Simulation summary

According to PET-OMat-S (machine-learned potential), silicon carbide (P6₃/mmc) has an energy difference ΔE with respect to the P3m1 phase of 337.7 meV/atom.
At the DFT-PBEsol level, GaAl₂PAs₂ (Cm) shows a shortest P–X distance (X in the first shell) of 2.365 angstrom and a distance from P to its farthest first-shell neighbor of 2.385 angstrom.
According to DFT-PBEsol, HfMo2N3 (P-6m2) (+2.4% biaxial strain in the (0001) plane, other dimensions held) has a density of states N(E) averaged over approximately E_F ± 0.4 eV of 0.431 states/eV per atom, a strain energy E_s of 24.74 meV/atom and an average in-plane stress (tensile positive) of 15.25 GPa.
According to DFT-PBE, ZrGe₂O₆ (C222) (remark: doubtful: it includes the strain energy of another functional's geometry) has a heat of formation of -2.09 eV atom⁻¹.
According to PET-OMat-S+D3(BJ) (machine-learned potential), Al₄AsSb₃ (R3m) (+3% biaxial strain in the (0001) plane) (remark: without LO-TO splitting) has a top zone-centre optical mode of 352 cm^-1.
According to GW (G₀W₀@PBEsol), Cd₂ZnF₆ (P-3m1) has a theoretical band gap of 5.45 eV.
According to DFT (LDA), MgScS2I (I-4m2) has a direction-averaged hole mass m_h (harmonic mean) of 0.891 m₀, a G_Hill of 10.71 GPa, a VRH Young's modulus of 30.32 GPa, a C11 of 62.79 GPa and a C12 of 56.48 GPa.
According to GFN1-xTB (tight binding), WMoS₃Se (R3m) (+3% biaxial strain in the (0001) plane) has a conduction-band effective mass of 0.72 m₀.
At the r²SCAN+D3(BJ) level, Al₂GaP₃ (Cc) (+1.5% biaxial strain in the (001) plane) shows a theoretical lowest direct bandgap of 2.229 eV.
According to rev-vdW-DF2, InBNP (P-6m2) has a density of states N(E) averaged over approximately E_F ± 0.2 eV of 0.866 states/eV per atom.
According to PET-MAD-S 1.6 (machine-learned potential), AuHgPbSb₂ (Cm) has a cell volume per atom of 28.0 Å³ per atom.
At the SCAN level, an ultrathin sheet of SnBiInSe₄ (remark: doubtful) shows an E_vac − E_CBM of 5.01 eV.
At the PBE+D3(BJ) level, HfZrS2Se2 (P3m1) (-1.2% biaxial strain in the (0001) plane) shows a cell volume per atom of 22.5 Å³ per atom.
According to DFT-PBEsol, Al₂AsSb (R3m) has a bulk modulus B of 61 GPa.
At the PBE+D3(BJ) level, Mo₄S₃Te₅ (Pm) (-1.5% biaxial strain in the (001) plane) shows a length of lattice vector a of 5.683 angstrom, a b-axis lattice constant of 3.303 angstrom, a lattice parameter c of 13.62 angstrom, a D_calc of 7.266 g cm⁻³, an average distance from each atom to its closest neighbor of 2.519 angstrom and a shortest Mo–X distance (X in the first shell) of 2.378 angstrom.
According to PBE0@PBE, an ultrathin sheet of magnesium chloride has a theoretical lowest direct bandgap of 8.245 eV.
At the PET-MAD-S 1.6+D3(BJ) (machine-learned potential) level, BeIn₂P₂S (P-6m2) shows a heat of formation of -0.16 eV atom⁻¹.
At the GLLB-SC level, Ge₂Sb₂Se₂Te₃ (Cm) shows a direction-averaged hole mass m_h (harmonic mean) of 0.281 m₀.
At the DFT-PBEsol level, scandium nitride (Fm-3m) (+1% uniaxial strain along [111]) shows a cell volume per atom of 11.3 Å³ per atom. When unstrained ScN (Fm-3m) is measured, the volume is 11.39 Å³/atom (diffraction).
According to DFT-PBE, Mg₂SnSiN₄ (Aem2) has a theoretical band gap of 1.50 eV.
At the DFT-PBEsol level, α-beryllium sulfate shows a G_Hill of 33.17 GPa, a VRH Young's modulus of 73.92 GPa, a C11 of 81.01 GPa, a C12 of -21.74 GPa and a C13 of 25.07 GPa.
According to SCAN, Ti2NbVO8 (C2/m) (at 6 GPa) has a maximum local spin moment of 1.691 μB.
According to DFT-r2SCAN, ZrTiVN₃ (P3m1) (+1.6% uniaxial strain along [1-100]) has a density of states N(E) averaged over approximately E_F ± 0.2 eV of 0.512 states/eV per atom, a strain energy E_s of 2.863 meV/atom and a tension-positive uniaxial stress of 5.742 GPa.
According to DFT-PBE, BaZrSb6 (C2/m) (+1.2% biaxial strain in the (001) plane) (remark: doubtful) has a density of states N(E) averaged over approximately E_F ± 0.2 eV of 0.300 states/eV per atom.